DFT results

With DFT-PBE, we obtain for Sr2WO4 (I4/mmm, #139) (under 6 GPa) a volume of 13.9 Å³/atom.
Calculations on ordered In0.25Ga0.75P (P-4m2, #115) with PET-MAD-S 1.6 (machine-learned potential) yield a volume of 21.5 Å³/atom.
Calculations on PtNi3Si8 (Cmmm, #65) with PET-OMat-S (machine-learned potential) yield a bulk modulus of 141 GPa.
With DFT-r2SCAN, we obtain for ordered Al0.5In0.5 (R-3m, #166) a transverse speed of sound in a polycrystal of 0.945 km/s and an elastic Debye temperature of 115.7 K.
With revPBE, we obtain for KLaHfO4 (P4/nmm) an electron effective mass of 1.34 m_e.
Calculations on Nb3WO8 (C2/m, #12) (uniaxial [010] strain of +1.5%) with DFT-PBEsol yield a calculated band gap of 0.00 eV.
Calculations on TiSi3C4 (P-4m2) (+1.2% uniaxial strain along [001]) with GFN1-xTB (tight binding) yield a calculated smallest direct gap of 0.899 eV.
With PBEsol0, we obtain for ordered NaCl0.8Br0.2 (I4/mmm, #139) (at the lattice parameters of Ag5Cl4Br) a calculated smallest direct gap of 7.011 eV.
Calculations on CrRh3 (Pm-3m) with DFT-PBEsol yield a lowest optical phonon at the zone centre (negative if imaginary) of 170.1 cm⁻¹.
With DFT-PBE, we obtain for ordered Ga0.625Al0.375N (P3m1, #156) an electron effective mass of 0.22 m_e.
Calculations on YAu2P2 (I4/mmm, #139) (at the lattice parameters of YNi2P2) with DFT-PBE yield a mean distance to the nearest neighbour of 2.316 Å and a mean distance from the Au site to its 4 nearest neighbours of 2.376 Å.
Calculations on a sheet of ZrSnSe4 with DFT-PBEsol yield a work function of 5.93 eV.
With DFT (LDA), we obtain for thenardite (Na2SO4) (Fddd) (+1% uniaxial strain along [100]) a longest distance from Na to its first shell of neighbours of 2.446 Å and a mean transverse strain of -0.271 %.
Calculations on ordered WGe0.8Si1.2 (Cm, #8) with DFT-PBEsol yield a density of states within about 0.4 eV of the Fermi level of 0.179 states/eV per atom.
Experimentally, unstrained Ba2SiO4 (Pnma) has a volume of 15.84 Å³/atom (diffraction). Calculations on orthorhombic barium orthosilicate ((010) plane strained biaxially by +1.5%) with DFT-r2SCAN yield a volume of 16.5 Å³/atom.
With DFT-PBEsol, we obtain for ordered BaZr0.5Hf0.5O3 (Fm-3m, #225) a shear modulus (Hill average) of 104.0 GPa, a Young's modulus (Hill average) of 258.6 GPa, an elastic constant C11 of 334.9 GPa, an elastic constant C12 of 84.66 GPa and an elastic constant C44 of 91.84 GPa.
With PET-OMat-S (machine-learned potential), we obtain for PtNi2CuAl2 (P4mm, #99) a shear modulus (Hill average) of 49.59 GPa, a Young's modulus (Hill average) of 135.4 GPa, an elastic constant C11 of 180.5 GPa, an elastic constant C12 of 157.5 GPa, an elastic constant C13 of 158.8 GPa and an elastic constant C33 of 195.0 GPa.
Calculations on B2 AlNi (Pm-3m, #221) (at the lattice parameters of AlCu) with DFT-PBEsol yield a density of states within about 0.2 eV of the Fermi level of 0.459 states/eV per atom, a mean Fermi velocity of 6.911 10⁵ m/s and a largest spin moment on one atom of 0.000 μB.
Calculations on Al3P2As (P3m1) (-2.4% uniaxial strain along [0001]) with DFT-PBE yield a lowest optical phonon at the zone centre (negative if imaginary) of 76.56 cm⁻¹, a mean electronic relative permittivity of 8.519, a long-wavelength refractive index (mean over directions) of 2.919 and a birefringence (extraordinary less ordinary index) of -0.034.
Calculations on SrMgGe (F-43m, #216) (at the lattice parameters of CaMgGe) with HSEsol yield a calculated smallest direct gap of 1.310 eV.
Calculations on Fe2Co3Pt7Mn2 (P4mm) with DFT-PBEsol yield a density of 15.58 g/cm³, a mean distance to the nearest neighbour of 2.639 Å, a lattice constant a of 2.704 Å, a lattice constant c of 25.73 Å and a mean distance from the Mn site to its 12 nearest neighbours of 2.699 Å.
Calculations on WMoS2Te2 (P-6m2) (+4.5% biaxial strain in the (0001) plane) with PBE+D3(BJ) yield a volume of 21.9 Å³/atom.
With DFT-PBE, we obtain for GeSi6C7 (I-4m2, #119) ((100) plane strained biaxially by -1%) a volume of 10.5 Å³/atom.
With CHGNet 0.3.0 (machine-learned potential), we obtain for ruthenium (Ru) (remark: without LO-TO splitting) a highest zone-center phonon of 99 cm-1.
Calculations on a two-dimensional crystal of ZrVSe2Te2 (+0.8% in-plane biaxial strain) with DFT-PBEsol yield a density of states within about 0.2 eV of the Fermi level of 0.572 states/eV per atom, a spin polarisation near the Fermi level of 66.70 %, a largest spin moment on one atom of 1.305 μB, an energy relative to the unstrained cell of 0.833 meV/atom and a mean in-plane stress, positive in tension of 0.492 N/m.
With MACE-MPA-0 (machine-learned potential), we obtain for In2Ga3AlN6 (Cm, #8) (remark: without LO-TO splitting) a highest zone-center phonon of 704 cm-1.
Calculations on Na2TaNbO6 (R3) (+1.5% biaxial strain in the (0001) plane) with DFT-PBE yield an energy relative to the unstrained cell of 5.103 meV/atom and a mean in-plane stress, positive in tension of 4.039 GPa.
Calculations on YAl2Cu3O6 (C2/m, #12) with DFT-PBEsol yield a density of 5.200 g/cm³, a mean distance to the nearest neighbour of 1.884 Å, a lattice constant a of 5.291 Å, a lattice constant b of 9.175 Å, a lattice constant c of 5.919 Å and a β of the conventional cell of 107.3 °.
Calculations on ordered AlP0.25As0.75 (Pmm2, #25) with DFT-r2SCAN yield a volume of 22.2 Å³/atom.
With DFT-PBE, we obtain for GaAl2Sb3 (P3m1, #156) (uniaxial [0001] strain of -2.4%) (remark: without LO-TO splitting) a highest zone-center phonon of 323 cm-1.
Calculations on Cu2HOI (Pnma, #62) (under 16 GPa) with DFT-r2SCAN yield a calculated smallest direct gap of 0.720 eV.
With WC, we obtain for VNbC2 (Imma, #74) (remark: doubtful: it includes the strain energy of another functional's geometry) an energy relative to the R-3m order of 20.24 meV/atom.